DFT results

## layered hexagonal AlN (space group P63/mmc)
DFT-PBE results
relative energy vs. the wurtzite polymorph: 118.6 meV atom⁻¹

## 2H-WTe2 (space group P63/mmc)
DFT (LDA) results
elastic stiffness coefficient c33: 76.34 GPa
elastic stiffness coefficient c44: 30.31 GPa
VRH Poisson's ratio: 0.194

## NaMoO3 (space group R-3c), R3c symmetry prior to optimization
DFT-PBEsol results
average volume per atom: 11 Å³/atom

## TiMoAl6 (space group P4/mmm), biaxially strained by -2.4% in the (001) plane
DFT (LDA) results
density of states within about 0.2 eV of the Fermi energy: 0.289 states/eV per atom
total energy per atom referenced to zero strain: 18.48 meV atom⁻¹
average in-plane normal stress (+ tensile, − compressive): -8.727 GPa

## Au4InGe (space group P-6m2)
DFT-PBEsol results
remark: doubtful: it includes the strain energy of another functional's geometry
formation energy from the elements: 0.0 eV/atom

## cubic CdSe (space group F-43m), -3% strain applied along the [001] axis
PET-OMat-S (machine-learned potential) results
average volume per atom: 30 Å³/atom
observed: unstrained CdSe (P63mc): volume 28.05 Å³/atom (diffraction)

## WHfSe4 (space group P-6m2)
DFT-HSE06 results
calculated band gap: 0.0 eV

## InAl2AsSb2 (space group I-4m2)
DFT-PBE results
remark: doubtful: it includes the strain energy of another functional's geometry
formation energy from the elements: -0.2 eV/atom

## Ba3Cd2As4 (space group C2/m), -3.6% strain applied along the [010] axis
DFT-PBE results
average volume per atom: 30 Å³/atom
observed: unstrained Ba3Cd2As4 (C2/m): volume 29.56 Å³/atom (296 K, diffraction)

## Cs2AlGaS4 (space group C2), +2.4% biaxial strain in the (001) plane, other dimensions held
DFT-PBEsol results
total energy per atom referenced to zero strain: 2.353 meV atom⁻¹
average in-plane normal stress (+ tensile, − compressive): 0.666 GPa

## Mg3SSeTe (space group P3m1)
HSE06@PBE results
calculated band gap: 2.2 eV

## NaLaTi2O6 (space group P4/mmm), +0.8% strain applied along the [110] axis
DFT-PBEsol results
a: 3.862 angstrom
c-axis length: 7.776 angstrom
crystal density: 5.063 g cm⁻³
average nearest-neighbor distance: 2.077 angstrom
shortest center-to-vertex distance in the Na coordination polyhedron: 2.717 angstrom
longest Na bond length in the first coordination shell: 2.841 angstrom

## VTaO4 (space group I41md), biaxially strained by +1% in the (001) plane
DFT (LDA) results
net magnetic moment μ: 0.3 μB per atom

## ScBiSe2Te, two-dimensional structure
MS2 results
remark: doubtful
CBM depth below vacuum: 4.1 eV

## AuO2 (space group P42/mnm)
WC results
remark: doubtful: it includes the strain energy of another functional's geometry
formation energy from the elements: 0.2 eV/atom

## FeCoPt3Ni3 (space group P-4m2)
SevenNet-l3i5 (machine-learned potential) results
elastic stiffness coefficient c44: 117.5 GPa

## Cd2ZnTe3 (space group P-3m1)
vdW-DF-cx results
density of states within about 0.2 eV of the Fermi energy: 0.430 states/eV per atom

## NiAs-type BiNi (space group P63/mmc)
PET-OMat-S (machine-learned potential) results
average volume per atom: 20 Å³/atom

## In3GaSe3S (space group P3m1)
GW (G₀W₀@PBEsol) results
calculated minimum direct energy gap: 0.998 eV

## chalcopyrite CuGaSe2 (space group I-42d)
HSEsol results
calculated band gap: 1.3 eV
observed: band gap 1.67 eV (chalcopyrite, direct)

## rock-salt ZnO
TPSS results
calculated band gap: 0.7 eV
observed: ZnO (P63mc): band gap 3.4 eV (0 K)

## WMoO6 (space group P4mm)
DFT-PBEsol results
remark: without LO-TO splitting
maximum zone-center phonon frequency (no LO-TO splitting): 1008 1/cm

## W2S3Te (space group P-6m2), P3m1 site ordering, fraction of unlike pairs = 15%
PET-MAD-S 1.6+D3(BJ) (machine-learned potential) results
formation energy from the elements: -0.7 eV/atom

## Ga3Al2N5 (space group R3m), biaxially strained by +0.75% in the (0001) plane
PET-OMat-S (machine-learned potential) results
average volume per atom: 11 Å³/atom